First-principles data

WC run on WRuCoPt (space group Pmmm, #47) finished: density of states N(E) averaged over approximately EF ± 0.2 eV = 0.748 states/eV per atom, mean Fermi velocity ⟨vF⟩ = 3.237 10⁵ m/s, spin polarisation near the Fermi level = 11.61 %, maximum local spin moment = 0.498 μ_B
HISS run on Rb3AgMg4Sb4 (space group I4mm, #107) (remark: doubtful: it includes the strain energy of another functional's geometry) finished: enthalpy of mixing ΔH_mix from the P4/nmm end members RbMgSb and AgMgSb = 20.51 meV atom⁻¹
EAM (force field) run on PdAg5 (space group Cmmm), +2.4% biaxial strain in the (100) plane finished: atomic volume = 16.8 Å^3/atom
r²SCAN run on EuMnSbF (space group Pmmn) (remark: without LO-TO splitting) finished: highest-frequency Γ mode without LO–TO splitting = 256 1/cm
MACE-MPA-0 (machine-learned potential) run on MgLa2SiO6 (space group I4/m, #87), under biaxial strain of +2.4% in the (001) plane finished: atomic volume = 11.6 Å^3/atom
r²SCAN run on infinite-layer SrCuO2, shear strain of +4.5% between the [110] and [001] directions finished: avg. NN distance rNN = 2.106 Å, minimum first-shell distance around Sr = 2.565 Å, longest Sr bond length in the first coordination shell = 2.647 Å
r2SCAN+SOC run on stannite Cu2CdSnTe4 (remark: doubtful: it includes the strain energy of another functional's geometry) finished: ΔHf = -0.27 eV/atom
HSE06 run on BaLa2Au (space group P4mm, #99) finished: Debye characteristic temperature from elastic data = 136.8 K
OFR2 run on VWNbC3 (space group Imm2) finished: computed band gap = 0.00 eV
r²SCAN run on Si5Ge (space group I-4m2) finished: mass per unit volume = 2.876 g/cm³, avg. NN distance rNN = 2.364 Å, a-axis lattice constant = 3.871 Å, c-axis lattice parameter = 16.42 Å, average nearest-neighbor distance at the 4-coordinate Ge site = 2.391 Å
MACE-MPA-0 (machine-learned potential) run on Au2GeSb (space group R3m, #160) finished: C44 = 12.67 GPa, ν (Hill average) = 0.449, isotropic aggregate VP = 2.726 km/s, polycrystalline shear wave velocity = 0.832 km/s, Debye characteristic temperature from elastic data = 100.2 K
PBEsol run on alpha-zinc pyrovanadate (space group C2/c, #15), under biaxial strain of +2% in the (001) plane finished: static dielectric constant = 10.2 [experiment: unstrained Zn2V2O7 (C2/c): static permittivity = 9.67 (polycrystal, microwave dielectric measurement)]